Q: What does r2SCAN give for full-Heusler TiNi₂Sn (remark: without LO-TO splitting)?
A: The highest zone-center phonon frequency is 221 cm⁻¹.

Q: What does rev-vdW-DF2 give for tetragonal CaAl₂Te₄ in I422 (remark: without LO-TO splitting)?
A: The highest zone-center phonon frequency is 344 cm⁻¹.

Task: estimate the PBEsol result for monoclinic SrN₂ in C2/c (remark: without LO-TO splitting).
Answer: highest zone-center phonon frequency 1587 cm⁻¹

Task: estimate the r2SCAN result for tetragonal RuAl₂ in I4/mmm (-0.75% uniaxial strain along [110]) (remark: without LO-TO splitting).
Answer: highest zone-center phonon frequency 457 cm⁻¹

Q: What does SevenNet-l3i5 (machine-learned potential) give for orthorhombic Eu₂AgMg in Amm2 (remark: doubtful: it relaxed to a cell whose proportions differ from the given one's by over 8%; without LO-TO splitting)?
A: The highest zone-center phonon frequency is 183 cm⁻¹.

Q: What does BLYP give for cubic HgO₂ in Pa3̄ (remark: without LO-TO splitting)?
A: The highest zone-center phonon frequency is 722 cm⁻¹.

Q: What does r2SCAN give for cubic SrTiO3 in Pm-3m (+2.25% shear strain between [110] and [001]) (remark: without LO-TO splitting)?
A: The highest zone-center phonon frequency is 545 cm⁻¹.
In the lab, unstrained SrTiO3 (cubic perovskite, Pm-3m) shows a highest zone-centre phonon of 546 cm⁻¹ (earlier experimental reports).

Task: estimate the HSE06 result for orthorhombic ordered TiSi₀.₅Ge₀.₅ in Pmmm (remark: without LO-TO splitting).
Answer: highest zone-center phonon frequency 384 cm⁻¹

Q: What does PET-OMAD-S (machine-learned potential) give for monoclinic Cd₅ZnSeS₃Te₂ in Cm (-3% biaxial strain in the (010) plane, other dimensions held) (remark: without LO-TO splitting)?
A: The highest zone-center phonon frequency is 320 cm⁻¹.

Q: What does HSE06 give for monoclinic BaAu₂SiSe₂Te₂ in C2 (remark: without LO-TO splitting)?
A: The highest zone-center phonon frequency is 406 cm⁻¹.

Q: What does PBEsol give for orthorhombic HfAlSi in Fdd2 (remark: without LO-TO splitting)?
A: The highest zone-center phonon frequency is 333 cm⁻¹.

Q: What does AM05 give for cubic MgPtAs in F4̄3m (remark: without LO-TO splitting)?
A: The highest zone-center phonon frequency is 267 cm⁻¹.

Q: What does PBEsol give for Sr2LaNbO6 in C2/m (remark: without LO-TO splitting)?
A: The highest zone-center phonon frequency is 748 cm⁻¹.

Q: What does PBEsol give for rhombohedral InGa₆P₇ in R3m (remark: without LO-TO splitting)?
A: The highest zone-center phonon frequency is 385 cm⁻¹.

Task: estimate the HISS result for rhombohedral AgCuF₆ in R3̄ (+2.4% biaxial strain in the (11-20) plane, other dimensions held) (remark: without LO-TO splitting).
Answer: highest zone-center phonon frequency 603 cm⁻¹

Q: What does PBEsol give for cubic K₂SrOsO₆ in Fm3̄m (remark: without LO-TO splitting)?
A: The highest zone-center phonon frequency is 846 cm⁻¹.

Task: estimate the PET-OMAD-S (machine-learned potential) result for monoclinic Ta₂NbCN₂ in Pm (remark: without LO-TO splitting).
Answer: highest zone-center phonon frequency 738 cm⁻¹

Q: What does PBEsol give for moganite (SiO2) in C2/c (+1% biaxial strain in the (010) plane) (remark: without LO-TO splitting)?
A: The highest zone-center phonon frequency is 1173 cm⁻¹.
Experimentally, unstrained SiO2 (rutile (stishovite), P42/mnm) has a highest zone-centre phonon of 967 cm⁻¹ (Raman scattering).

Q: What does LDA give for Mg2Si in Fm-3m (at 6 GPa) (remark: without LO-TO splitting)?
A: The highest zone-center phonon frequency is 333 cm⁻¹.
Measurements on Mg2Si (Fm-3m) at ambient pressure find a highest zone-centre phonon of 267 cm⁻¹ (at 300 K).

Task: estimate the MACE-MPA-0 (machine-learned potential) result for tetragonal CrReNi₈ in P4/m (remark: without LO-TO splitting).
Answer: highest zone-center phonon frequency 255 cm⁻¹

Task: estimate the r2SCAN result for triclinic Ge₄RuP₄ in P1 (+1.5% biaxial strain in the (001) plane) (remark: without LO-TO splitting).
Answer: highest zone-center phonon frequency 409 cm⁻¹

Q: What does r2SCAN give for orthorhombic PtSi in Pnma (+2.25% shear strain between [010] and [100]) (remark: without LO-TO splitting)?
A: The highest zone-center phonon frequency is 411 cm⁻¹.

Task: estimate the MACE-MPA-0 (machine-learned potential) result for tetragonal rutile SnO₂ (-3% uniaxial strain along [001]) (remark: without LO-TO splitting).
Answer: highest zone-center phonon frequency 713 cm⁻¹
In the lab, unstrained SnO2 (rutile, P42/mnm) shows a highest zone-centre phonon of 782 cm⁻¹ (single crystal, B2g).

Q: What does r2SCAN give for tetragonal AgMn₂InTe₄ in I4̄2m (+0.75% biaxial strain in the (001) plane) (remark: without LO-TO splitting)?
A: The highest zone-center phonon frequency is 187 cm⁻¹.